Calculated properties

Compound  Space group  System  experiment  Functional  Calculated band gap Eg [eV]
MoTe2  No. 187  +3% biaxial strain in the (0001) plane, other dimensions held  unstrained MoTe2 (2H, P63/mmc): band gap = 0.86 eV (300 K, near-infrared transmission in diamond anvil cell)  HSE06  1.14